Computed values

[GFN1-xTB (tight binding)] InAl4As4Sb (I-4m2) (remark: without LO-TO splitting): highest zone-center phonon frequency = 372 cm⁻¹
[PBEsol] PInO₃ (Pnma, No. 62): hole mass (harmonic mean over directions) = 1.818 m_e, shear modulus (Hill average) = 52.32 GPa, Young's modulus (Hill average) = 134.8 GPa, Poisson's ratio (Hill average) = 0.288, longitudinal speed of sound in a polycrystal = 5.741 km/s
[MACE-MPA-0 (machine-learned potential)] MgPt2 (Fd-3m): bulk modulus = 150 GPa
[AM05] Mg₃CoO₄ (Cmmm, No. 65): calculated band gap = 0.00 eV
[SevenNet-l3i5 (machine-learned potential)] Ba2PtO2F2 (I4/mmm): volume = 18.1 Å³ per atom
[LDA] C₃H₇NO₂ (P1̄, No. 2), under 1 GPa pressure: hole mass (harmonic mean over directions) = 2.660 m_e
[r2SCAN] Ti₅Ga (Cmmm, No. 65): density of states within about 0.2 eV of the Fermi level = 1.145 states/eV per atom
[HSE06] PbMgSSe (Cm, No. 8): calculated smallest direct gap = 2.126 eV
[SevenNet-l3i5 (machine-learned potential)] Ag₂Cu₅ (I4/mmm, No. 139), initial space group: Immm: volume = 13.6 Å³ per atom
[mBEEF] CuPt₂AgAl₄ (Pmmm, No. 47) (remark: doubtful: it includes the strain energy of another functional's geometry): formation energy = -0.68 eV per atom
[PBEsol] V₅Ge₃ (P6₃/mcm, No. 193), biaxially strained by +3% in the (0001) plane, cell otherwise fixed: density of states within about 0.4 eV of the Fermi level = 1.002 states/eV per atom, spin polarisation near the Fermi level = 4.81 %, largest spin moment on one atom = 0.508 μB, energy relative to the unstrained cell = 33.36 meV/atom, mean in-plane stress, positive in tension = 11.84 GPa
[GW (G₀W₀@PBE)] MgZn3O4 (Pm): calculated band gap = 2.59 eV [lab value: Mg0.25Zn0.75O (alloy, wurtzite, P63mc): band gap 3.8 eV (film, 300 K, optical absorption)]
[r2SCAN] MgAl2Ga (I-4m2): density = 3.563 g/cm³, mean distance to the nearest neighbour = 2.897 Å, lattice constant a = 4.096 Å, lattice constant c = 8.221 Å, mean distance from the Al site to its 12 nearest neighbours = 2.900 Å
[PBEsol] PdAl (Cmcm, No. 63), constrained to the AuAl lattice: density of states within about 0.2 eV of the Fermi level = 0.425 states/eV per atom, mean Fermi velocity = 7.818 10⁵ m/s
[PBEsol] Ta₃PbC (Cmcm, No. 63): formation energy = -0.14 eV per atom
[r2SCAN] NaAgBaMnV₂O₈ (P3m1, No. 156): formation energy = -2.43 eV per atom
[SG4] Pt6InAl (P4/mmm): volume = 15.2 Å³ per atom
[SOGGA] Au₃In (Pmmn, No. 59), (001) in-plane biaxial strain of +2.25%: density of states within about 0.2 eV of the Fermi level = 0.323 states/eV per atom, mean in-plane stress, positive in tension = 2.192 GPa
[SevenNet-0 (machine-learned potential)] ScTiTaO₆ (P3̄1c, No. 163): elastic constant C44 = 75.79 GPa, Poisson's ratio (Hill average) = 0.301, longitudinal speed of sound in a polycrystal = 6.673 km/s, transverse speed of sound in a polycrystal = 3.558 km/s, elastic Debye temperature = 522.0 K
[RS-DDH] C₁₃H₁₂N₂O₂ (P1̄, No. 2), (001) in-plane biaxial strain of +1.6%: calculated smallest direct gap = 5.487 eV
[PET-MAD-S 1.6 (machine-learned potential)] ilmenite-type ZnSnO3 (R-3): volume = 11.4 Å³ per atom
[PBEsol] ordered Mg₀.₂₅Cd₀.₇₅Te (I4̄2m, No. 121), (110) in-plane biaxial strain of -1.5%: hole mass (harmonic mean over directions) = 0.231 m_e, energy relative to the unstrained cell = 3.207 meV/atom, mean in-plane stress, positive in tension = -0.931 GPa
[HSE06] ZrAu4 (I4/m) (remark: without LO-TO splitting): highest zone-center phonon frequency = 176 cm⁻¹
[r2SCAN] Sr2CoN2O8 (C2/m) (remark: doubtful): mean electron effective mass = 3.70 electron masses
[r²SCAN+rVV10] ordered GeMg₁.₅Zn₀.₅O₃ (P4mm, No. 99): density = 3.738 g/cm³, mean distance to the nearest neighbour = 1.987 Å, lattice constant a = 3.840 Å, lattice constant c = 11.43 Å, mean distance from the Mg site to its 4 nearest neighbours = 1.965 Å
[HSE06] PbCdSe₂ (P3m1, No. 156), under 6 GPa pressure: change in volume = -11.96 %
[MACE-MPA-0 (machine-learned potential)] HfTa2Si2 (P4/mbm): shear modulus (Hill average) = 115.5 GPa, Young's modulus (Hill average) = 286.6 GPa, elastic constant C11 = 321.4 GPa, elastic constant C12 = 96.43 GPa, elastic constant C13 = 130.0 GPa, elastic constant C33 = 298.9 GPa
[HSEsol+SOC] NiAs-type AlAs (P63/mmc), -2% uniaxial strain along [0001]: volume = 17.5 Å³ per atom [lab value: unstrained AlAs (F-43m): volume 22.67 Å³/atom (diffraction)]
[PET-OMat-S (machine-learned potential)] LaSb (P4/mmm, No. 123): volume = 31.2 Å³ per atom [lab value: LaSb (Fm-3m): volume 33.93 Å³/atom (diffraction)]
[optPBE-vdW] InGaPSb (P2221), on the lattice of InAlPSb: bulk modulus = 50 GPa
[r²SCAN+D3(BJ)] C₁₈H₁₆Cl₂N₄Pd (P1̄, No. 2): volume = 10.2 Å³ per atom [lab value: volume 10.46 Å³/atom (100 K, diffraction)]
[N12] Li₂ReO₃ (R3̄c, No. 167) (remark: not the ground state): volume = 8.5 Å³ per atom [lab value: Li2ReO3 (R3c): volume 8.79 Å³/atom (diffraction)]